Calculated properties

tantalum(V) oxide (C2/m, no. 12) | HSE06+D3 | average volume per atom 13.6 Å^3/atom [measured: Ta2O5 (Pmmm): volume 12.73 Å³/atom (diffraction)]
CaMg6ZrB4 (P3m1), wavelength: 800, thickness: 10 | PBEsol, for the best-conducting or the mean polarisation | lowest plasmon excitation energy (polarization-averaged or polarized along the best-conducting direction) 6.37 eV
BiCaNa (Pnma, no. 62) | DD-r2SCANH with spin-orbit coupling | lowest direct band-to-band transition energy minus band gap in DD-r2SCANH 0.00 eV
HfZrIr (Fmmm) | r2SCAN+rVV10 | heat of formation -0.73 eV/atom
Bi2ClI (C2/m, no. 12), temperature: 600, bands: hse06, doping: 20 | r2SCAN's bands fitted to HSE06's (with spin-orbit coupling) | band gap (+) or band overlap (−) of the band structure used, in HSE06 with SOC 0.07 eV
β-GaO(OH) (Pmn21) | r2SCAN meta-GGA | volumetric mass density 5.41 g/cm³ | energy relative to the most stable decomposition products 14 meV atom⁻¹ | cohesive energy per atom 4.42 eV/atom [measured: GaO(OH) (orthorhombic, Pnma): density 5.2 g/cm³]
Hg6In4Tl (P4/mmm, no. 123) | r2SCAN meta-GGA | heat of formation 0.03 eV/atom
rubidium hexaiodoplatinate (I4/m, no. 87) | r2SCAN+rVV10 | average volume per atom 38.5 Å^3/atom [measured: Rb2PtI6 (Fm-3m): volume 39.20 Å³/atom (diffraction)]
Mg2ScTaO6 (R32) | r2SCAN+rVV10 | average volume per atom 11.1 Å^3/atom
Cu11K4Se13 (I-42m, no. 121) | r2SCAN+rVV10 | magnetic moment per atom 0.00 μB per atom
Ga2Ni3Zn (P6/mmm, no. 191) | r2SCAN meta-GGA | average volume per atom 13.9 Å^3/atom
HgPS2Se (P-1, no. 2) | rev-vdW-DF2 | volumetric mass density 5.06 g/cm³ | energy relative to the most stable decomposition products 2 meV atom⁻¹
InMo3Te3 (P63/m, no. 176) | r2SCAN+rVV10 | magnetic moment per atom 0.00 μB per atom
CNTh2 (R-3m, no. 166) | r2SCAN, Reuss's bound at 300 K | bulk modulus (Reuss bound) at 300 K calculated with r²SCAN 165.7 GPa
wurtzite-derived Mg2N3P | r2SCAN+rVV10 | average volume per atom 10.7 Å^3/atom [measured: volume 10.87 Å³/atom (diffraction)]
BeCuLaSi2 (I-4m2, no. 119) | r2SCAN meta-GGA | heat of formation -0.51 eV/atom